Compound, Symmetry, System, Theory, Remark, Result, expt.
scheelite-type BaWO4, I41/a, "Zr substituting for W, 1 in 8", r2SCANh, -, calculated widest DOS gap near the Fermi level E_F 4.333 eV; calculated energy gap between occupied and unoccupied states 0.000 eV; net spin magnetisation per cell 2 μ_B; maximum local spin moment 0.457 μ_B, -
cubic O3SrTi, -, "C substituting for O, 1 of 24 replaced", M05-2X, -, calculated widest DOS gap near the Fermi level E_F 4.485 eV; calculated energy gap between occupied and unoccupied states 4.485 eV; net spin magnetisation per cell 2 μ_B; maximum local spin moment 0.769 μ_B, "undoped O3SrTi (cubic perovskite, Pm-3m): band gap = 3.2 eV"
Sr3Bi2Se6, R-3m, "As substituting for Bi, 1 in 6", HSE06+D3(BJ), -, calculated widest DOS gap near the Fermi level E_F 1.107 eV; calculated energy gap between occupied and unoccupied states 1.107 eV, -
CsGaSe2, C2/c, "Cl substituting for Se, 1 of 16 replaced", HSE, -, calculated widest DOS gap near the Fermi level E_F 1.441 eV; calculated energy gap between occupied and unoccupied states 1.354 eV; net spin magnetisation per cell 1 μ_B; maximum local spin moment 0.254 μ_B, -
In3Ga5Sb8, Pmm2, -, HSE, -, calculated widest DOS gap near the Fermi level E_F 0.348 eV; calculated energy gap between occupied and unoccupied states 0.348 eV, -
titanite-type CaGe2O5, C2/c, -, DD-RSH-CAM, -, calculated widest DOS gap near the Fermi level E_F 6.492 eV; calculated energy gap between occupied and unoccupied states 6.492 eV, -
Cd2STe5Zn4, P1, -, GGA-PBEsol, -, calculated widest DOS gap near the Fermi level E_F 0.780 eV; calculated energy gap between occupied and unoccupied states 0.780 eV, -
Cl2Hg2P, C2/m, -, GGA-PBEsol, -, calculated widest DOS gap near the Fermi level E_F 1.522 eV; calculated energy gap between occupied and unoccupied states 1.522 eV, -
Cu2MnSiS4, Pmn21, -, HSE, -, calculated widest DOS gap near the Fermi level E_F 2.408 eV; calculated energy gap between occupied and unoccupied states 2.408 eV; maximum local spin moment 4.434 μ_B, "ordered moment = 4.1 μB (for Mn, 2 K, neutron powder diffraction)"
AgCuGeHgS4, I-4, -, HSE, -, calculated widest DOS gap near the Fermi level E_F 1.124 eV; calculated energy gap between occupied and unoccupied states 1.124 eV, -
F2OV, Pnn2, "Mn substituting for vanadium, 1 of 8 replaced", LDA+U, doubtful, calculated widest DOS gap near the Fermi level E_F 0.245 eV, -
La2PoH4, R-3m, "neutral H vacancy (6-fold site), 49-atom cell", N12, -, calculated widest DOS gap near the Fermi level E_F 0.881 eV; calculated energy gap between occupied and unoccupied states 0.100 eV, -
α-Cs2CdI4, P21/m, "Ca substituting for Cd, 1 in 4", r2SCAN+D3(BJ)-ATM, -, calculated widest DOS gap near the Fermi level E_F 3.492 eV; calculated energy gap between occupied and unoccupied states 3.492 eV, -
AlN6Sc3Y2, Pm, "neutral vacancy on the N sublattice (site 3 of 6), 24-atom supercell", mBEEF, -, calculated widest DOS gap near the Fermi level E_F 0.731 eV; calculated energy gap between occupied and unoccupied states 0.000 eV, -
Al2As4Ga3P, Cm, "Sb substituting for As (next to 1 Al and 3 Ga), 1 of 12 replaced", r2SCANh, -, calculated widest DOS gap near the Fermi level E_F 1.920 eV; calculated energy gap between occupied and unoccupied states 1.920 eV, -
Cd2HgSeTe2, Cm, -, evGW0@r2SCAN, -, calculated widest DOS gap near the Fermi level E_F 0.683 eV; calculated energy gap between occupied and unoccupied states 0.683 eV, -